Benchmark for Mo2Si4O7(PO4)4 (P-1)

### Volume
| source | value | notes |
|---|---|---|
| r2SCAN+U | 13.85 Å³/atom | calculated |
| measured | 13.73 Å³/atom | diffraction |